DFT results

GaS (gallium(II) sulfide) in P-6m2, No. 187 | PBE+D3(BJ) | volume 21.4 Å³ per atom; vs experiment: GaS (P63/mmc): volume = 21.57 Å³/atom (diffraction)
wurtzite MgTe in P63mc, +3% uniaxial strain along [1-100] | PET-OMAD-S (machine-learned potential) | volume 33.6 Å³ per atom; vs experiment: unstrained MgTe (P63mc): volume = 33.00 Å³/atom (diffraction)
TiPBr in P-6m2, No. 187, +0.75% (0001) biaxial strain | r2SCAN+rVV10 | volume 23.4 Å³ per atom
4H diamond (C) in P63/mmc | vdW-DF-C09 | volume 5.8 Å³ per atom; vs experiment: C (Fd-3m): volume = 5.67 Å³/atom (293 K, diffraction)
YInN2 in P4/nmm, +0.8% uniaxial strain along [110] | PET-MAD-S 1.6+D3(BJ) (machine-learned potential) | volume 13.6 Å³ per atom
Sn2Fe5MnGe2 in Cm, No. 8, under uniaxial strain of +1% in the [100] direction | PBE | volume 15.0 Å³ per atom
antifluorite Mg2Sn in Fm-3m | LDA | volume 24.5 Å³ per atom; vs experiment: volume = 25.73 Å³/atom (diffraction)
Sn3Ge4Se4Te3 in R3m, No. 160, +1.6% (0001) biaxial strain | PBEsol | volume 25.9 Å³ per atom
Sn4Pt in Ccce, No. 68, +2% (001) biaxial strain | r2SCAN | volume 24.4 Å³ per atom; vs experiment: unstrained Sn4Pt (Ccce): volume = 23.39 Å³/atom (diffraction)
Fe3Mn3Ge2 in P-6m2, No. 187, under uniaxial strain of -1.5% in the [0001] direction | PBEsol | volume 11.4 Å³ per atom
K2CuFeBr6 in P4/mmm | PBE | volume 28.7 Å³ per atom
Se (selenium) in P3121, No. 152 | LDA | volume 23.5 Å³ per atom; vs experiment: volume = 27.26 Å³/atom (diffraction)
SnTi2Ba3O9 in Amm2, No. 38 | PBE | volume 13.7 Å³ per atom
rock-salt vanadium carbide in Fm-3m, No. 225, 20 GPa | GFN1-xTB (tight binding) | volume 8.1 Å³ per atom; vs experiment: VC (Fm-3m) at ambient pressure: volume = 9.14 Å³/atom (diffraction)
ordered InTe0.125Se0.125S0.75 in Cm, No. 8, -0.5% (010) biaxial strain | PET-OMat-S (machine-learned potential) | volume 28.0 Å³ per atom
MgSn2O3 in P4mm | LDA | volume 16.9 Å³ per atom
ilmenite magnesium metastannate | MACE-MPA-0 (machine-learned potential) | volume 11.7 Å³ per atom
ordered Ta0.25Nb0.75P in Pm, No. 6, under uniaxial strain of -0.5% in the [001] direction | PBE | volume 17.2 Å³ per atom
ordered Ga0.5Al0.5N in P3m1, No. 156 | PET-OMat-S (machine-learned potential) | volume 11.2 Å³ per atom
Zn3SnTe4 in P4/mmm, No. 123, 4 GPa | LDA | volume 23.0 Å³ per atom
SnO2 (tin dioxide) in P42/nmc, No. 137 | PET-OMAD-S+D3(BJ) (machine-learned potential) | volume 11.2 Å³ per atom; vs experiment: SnO2 (P42/mnm): volume = 11.92 Å³/atom (diffraction)
cinnabar-phase HgSe in P3121 | PET-OMAD-S (machine-learned potential) | volume 22.9 Å³ per atom; vs experiment: HgSe (F-43m): volume = 28.07 Å³/atom (diffraction)
A15 niobium-germanium in Pm-3n, No. 223 | MACE-MPA-0 (machine-learned potential) | volume 17.1 Å³ per atom; vs experiment: volume = 17.25 Å³/atom (diffraction)
Ga3AlSb4 in P1, Cm order with 42% unlike pairs | PET-OMAD-S (machine-learned potential) | volume 28.7 Å³ per atom
ordered In0.5Ga0.5Sb0.75P0.25 in R3m, No. 160, -1% (0001) biaxial strain | PET-OMat-S (machine-learned potential) | volume 30.5 Å³ per atom
Mg2Pb3S4Se in Imm2 | PET-OMat-S (machine-learned potential) | volume 24.2 Å³ per atom
Li4GeCO6 in C2, No. 5 | SevenNet-l3i5 (machine-learned potential) | volume 10.3 Å³ per atom
Co5Ge2Si3 in C2/m, -1.5% biaxial strain in the (001) plane | MACE-MPA-0 (machine-learned potential) | volume 11.0 Å³ per atom
Cd2HgTe3 in I-4m2 | SevenNet-0 (machine-learned potential) | volume 36.6 Å³ per atom
Rb2LiMnF6 in Fm-3m | PBEsol | volume 13.6 Å³ per atom
B2 cesium chloride, -0.5% (111) biaxial strain | PBEsol | volume 33.3 Å³ per atom; vs experiment: unstrained CsCl (Pm-3m): volume = 35.04 Å³/atom (diffraction)
Al2RhRu3Ti2 in P4/mmm, No. 123, +2% (001) biaxial strain | r2SCAN | volume 14.3 Å³ per atom